DFT results

Ba1 Pb3 Rh1 in #107
functional: DFT-LDA
average volume per atom: 28 Å³ per atom

C₂H₆Br₂SSe in #14, P = 1.5 GPa
functional: rVV10
average volume per atom: 14 Å³ per atom
measured: C2H6Br2SSe (P21/c) at ambient pressure: volume 14.88 Å³/atom (100 K, diffraction)

As1 P1 Sb2 Sc4 in #164
functional: HSE06 hybrid DFT
average volume per atom: 22 Å³ per atom

Na1 Se4 Ti1 in #14, +1% equibiaxial strain in (010)
functional: DFT (PBEsol)
average volume per atom: 24 Å³ per atom
measured: unstrained Na1 Se4 Ti1 (P21/c): volume 23.86 Å³/atom (diffraction)

Sc5Pt4Sn in P4/mmm
functional: MS-B86bl
average volume per atom: 19 Å³ per atom

TaNi2Zn3 in P4/mmm
functional: DFT (PBEsol)
average volume per atom: 13 Å³ per atom

B3 Ru2 in #194
functional: DFT (PBEsol)
average volume per atom: 9 Å³ per atom
measured: volume 9.36 Å³/atom (diffraction)

molybdenum iron boride (Mo₂FeB₂) in #127, +0.8% equibiaxial strain in (110)
functional: DFT (PBEsol)
average volume per atom: 10 Å³ per atom
measured: unstrained Mo2FeB2 (P4/mbm): volume 10.60 Å³/atom (diffraction)